Q: What does GGA-PBEsol give for Y_Sc (site 1 of 3) in Sc5SiS5 [C2/m] (1 in 20)?
A: The substitution energy is -0.05 eV.

Q: What does r2SCAN0 give for Te_S in Co2Na5S4Br [Imm2] (1 in 12)?
A: The calculated widest gap near the Fermi level is 4.318 eV, the calculated gap between filled and empty levels is 4.318 eV, the net spin moment of the cell is 0.000 μB and the largest spin moment on one atom is 2.585 μB.

Q: What does GGA-PBEsol give for Heusler SnPd2Hf?
A: The volume is 17.3 Å³ per atom.

Q: What does r2SCAN+SOC give for Zn substituting for Ga (4-fold site) in Ca2Ir4Ga3Al [P-4m2] (1 in 12) (remark: doubtful: it includes the strain energy of another functional's geometry)?
A: The substitution energy is 0.73 eV.

Task: estimate the r2SCAN+SOC result for neutral Pt_i in Zn2Pt2Ba [I4/mmm] (25-atom cell).
Answer: density of states within about 0.4 eV of the Fermi level 0.350 states/eV per atom

Q: What does PET-MAD-S 1.6 (machine-learned potential) give for ScTe [Cmcm]?
A: The volume is 25.4 Å³ per atom.
Measurements on ScTe (P63/mmc) find a volume of 24.71 Å³/atom (293 K, diffraction).

Task: estimate the GGA-PBEsol result for Ge_Si (site 2 of 3) in NiPt3La2Si4 [C222] (1 in 12).
Answer: density of states within about 0.4 eV of the Fermi level 0.547 states/eV per atom

Q: What does rev-vdW-DF2 give for a freestanding sheet of ThBrCl [P21/m] (2 layers)?
A: The work function is 4.84 eV.

Task: estimate the GGA-PBEsol result for Te_Se (3-fold site) in GaMo4Se8 [I-4m2] (1 in 16) (remark: doubtful: the cells may differ in a second way, such as a distortion that only some of them made, so their differences needn't come from the stated change).
Answer: substitution energy 0.89 eV

Task: estimate the HSE result for a (010)-oriented surface of InYSe3 [P21/m] (4.1 Å film).
Answer: calculated smallest direct gap 2.611 eV

Q: What does LDA give for Mn substituting for Cu in AgCuAl6 [Fm-3m] (1 in 4) (remark: doubtful)?
A: The spin polarisation near the Fermi level is -3.63 %.

Q: What does HSE give for Ni_Cu in Cu4CsS3 [P4/mmm] (1 in 16)?
A: The substitution energy is -0.74 eV.

Q: What does vdW-DF2 give for ZnBeGe2N4 [Ama2] (remark: doubtful: it includes the strain energy of another functional's geometry)?
A: The formation energy is -0.20 eV per atom.

Task: estimate the r2SCAN+D3(BJ) result for a (010)-oriented surface of OsK2Cs2O4 [C2/m] (9.6 Å film).
Answer: ionization potential 2.41 eV

Task: estimate the GGA-PBEsol result for a (110)-oriented surface of Ga3ZnCo4 [P4/mmm] (10.0 Å film).
Answer: density of states within about 0.2 eV of the Fermi level 0.900 states/eV per atom

Task: estimate the HSE result for a (110)-oriented surface of ordered Hf0.5Zr0.5Ag [P4mm] (7.3 Å film).
Answer: calculated band gap 0.00 eV